Computed values

When Cs2SiF6 [Fm-3m] is calculated with DFT-r2SCAN, the volume is 19.5 Å³/atom. Experimentally, Cs2SiF6 (Fm-3m) has a volume of 19.52 Å³/atom (diffraction).
When V2O5 [#80] (no spin) is calculated with r2SCAN+U, the volume is 23.5 Å³/atom. In experiments on V2O5 (Pmmn), the volume is 12.65 Å³/atom (diffraction).
We ran r2SCAN+rVV10 on Ca2Bi2TeCl5 [#164] and found that its volume is 30.1 Å³/atom.
When NbH [Cccm] is calculated with DFT-r2SCAN, the volume is 10.4 Å³/atom.
When Ta2Ni2Os [I4/mmm] is calculated with DFT-PBE, the volume is 14.4 Å³/atom.
We ran DFT-HSE06 on low-temperature orthorhombic NaCN [#59] and found that its volume is 16.2 Å³/atom.
When Li5NdCu2 [#65] is calculated with DFT-r2SCAN, the volume is 19.5 Å³/atom.
When CdScRe3N6 [R3] is calculated with DFT-PBE, the volume is 11.6 Å³/atom.
We ran r2SCAN+rVV10 on Tl3PaSe4 [#217] and found that its volume is 30.6 Å³/atom.
We ran DFT-r2SCAN on GdTi3(BO3)4 [R32] and found that its volume is 10.4 Å³/atom.
When BaLu2MgO5 [#62] is calculated with DFT-HSE06, the volume is 13.3 Å³/atom.
When monoclinic MoTe2 is calculated with r2SCAN+rVV10, the volume is 26.1 Å³/atom. Measurements on MoTe2 (P63/mmc) find a volume of 24.96 Å³/atom (diffraction).
We ran DFT-r2SCAN on Hf3Ir3Ge2Sb [#189] and found that its volume is 17.3 Å³/atom.
We ran DFT-r2SCAN on Na2LiPb [#129] and found that its volume is 25.0 Å³/atom.
When NiZn5Ga [#12] is calculated with DFT-r2SCAN, the volume is 14.4 Å³/atom.
When Zr5Pb3B [#193] is calculated with DFT-r2SCAN, the volume is 21.3 Å³/atom.
We ran DFT-r2SCAN on Ba3In2P4 [#15] and found that its volume is 30.4 Å³/atom.
When V6Ge2B [#189] is calculated with DFT-r2SCAN, the volume is 12.8 Å³/atom.
We ran DFT-r2SCAN on NaRhO2 [#227] and found that its volume is 10.7 Å³/atom. In experiments on NaRhO2 (R-3m), the volume is 10.75 Å³/atom (diffraction).
When Hf4NiPd [#125] is calculated with DFT-PBE, the volume is 18.9 Å³/atom.
We ran DFT-r2SCAN on Ta2Ni4P [#136] and found that its volume is 13.0 Å³/atom.
We ran DFT-r2SCAN on Lu2B3C3 [Pmc21] (no spin) and found that its volume is 9.8 Å³/atom.
We ran DFT-PBE on Pd2HfGa [#225] and found that its volume is 16.6 Å³/atom.
We ran HSEsol on Cs2Ag2BrCl5 [I4mm] (no spin) and found that its volume is 27.2 Å³/atom.